Computed values

- Cd2SeS (Pmn21), +1.5% biaxial strain in the (001) plane: PBE mean atomic volume 28.1 Å³/atom
- Mg3SSe2 (I-4m2, No. 119): PBE mean atomic volume 25.5 Å³/atom
- Hf2TaNbC4 (Cmmm, No. 65): PBEsol mean atomic volume 11.5 Å³/atom
- Ga5As3Sb2 (R3m), +1% biaxial strain in the (0001) plane: PBE mean atomic volume 26.7 Å³/atom
- Eu3GaO (Pm-3m, No. 221): SevenNet-0 (machine-learned potential) mean atomic volume 24.5 Å³/atom
- cotunnite (lead dichloride) (Pnma, No. 62): PBE mean atomic volume 28.1 Å³/atom [experimental value: volume 25.91 Å³/atom (diffraction)]
- CsCu3S2 (P-3m1, No. 164), -4.5% uniaxial strain along [1-100]: PBE mean atomic volume 28.3 Å³/atom
- TaZrTi2N4 (C2/m): PBEsol mean atomic volume 10.2 Å³/atom
- Nb4VC5 (R-3m, No. 166): PBEsol mean atomic volume 10.6 Å³/atom
- CuAg7O4 (R-3m, No. 166), +2% biaxial strain in the (10-10) plane: BLYP+D3(BJ) mean atomic volume 17.5 Å³/atom
- PbSnO2S (I4mm, No. 107): PBEsol mean atomic volume 16.7 Å³/atom
- Pd2GeSi (Pmn2_1, No. 31), +0.75% biaxial strain in the (001) plane: MACE-MPA-0 (machine-learned potential) mean atomic volume 15.6 Å³/atom
- Lu4Y2O9 (R3, No. 146): MACE-MPA-0 (machine-learned potential) mean atomic volume 13.1 Å³/atom
- B1 hafnium mononitride: MACE-MPA-0 (machine-learned potential) mean atomic volume 11.6 Å³/atom [experimental value: volume 11.53 Å³/atom (diffraction)]
- Nb4AsP3 (P1, No. 1): PBE mean atomic volume 16.4 Å³/atom
- In2GaP3 (Imm2, No. 44): PBE+D3 mean atomic volume 24.1 Å³/atom
- tetragonal strontium stannate: PBEsol mean atomic volume 13.2 Å³/atom [experimental value: SrSnO3 (Pnma): volume 13.07 Å³/atom (diffraction)]
- zinc-blende SiGe: PBE mean atomic volume 22.1 Å³/atom
- CaNi3Pt4O12 (Im-3, No. 204): PBE+U mean atomic volume 11.0 Å³/atom
- TaW2 (Fmmm, No. 69), +1.5% uniaxial strain along [010]: EAM (force field) mean atomic volume 16.5 Å³/atom
- CrMn3O8 (C2/m, No. 12), +1.6% uniaxial strain along [001]: PBE mean atomic volume 9.5 Å³/atom
- PbBi2Te4 (I-4m2, No. 119), at 1.5 GPa: r2SCAN mean atomic volume 35.2 Å³/atom
- Ti4MoC5 (R-3m), +1% uniaxial strain along [0001]: PET-MAD-S 1.6 (machine-learned potential) mean atomic volume 10.3 Å³/atom
- chalcopyrite CdSnAs2 (I-42d): PBEsol mean atomic volume 28.0 Å³/atom
- CoGe2 (Cmce), -1% uniaxial strain along [010]: PET-MAD-S 1.6 (machine-learned potential) mean atomic volume 14.0 Å³/atom
- Cs2NaInI6 (P4/mmm), at 1 GPa: PET-MAD-S 1.6 (machine-learned potential) mean atomic volume 41.9 Å³/atom
- TaWC2 (P4/mmm, No. 123), +1.5% biaxial strain in the (001) plane: PBEsol mean atomic volume 10.9 Å³/atom
- 15R-zinc(II) sulfide, at 12 GPa: PBE+D3(BJ) mean atomic volume 17.2 Å³/atom [experimental value: ZnS (15-layer polytype, R3m) at ambient pressure: volume 19.85 Å³/atom (diffraction)]
- O3-sodium cobalt oxide, -1.5% uniaxial strain along [0001]: PET-MAD-S 1.6 (machine-learned potential) mean atomic volume 9.2 Å³/atom
- cubic cesium lead tribromide (Pm-3m, No. 221): LDA mean atomic volume 38.6 Å³/atom [experimental value: volume 40.45 Å³/atom (diffraction)]
- SrCaRu2O6 (I-42m, No. 121), +3% biaxial strain in the (001) plane: PBEsol mean atomic volume 11.8 Å³/atom
- As2AlN3 (R3, No. 146): PBEsol mean atomic volume 13.1 Å³/atom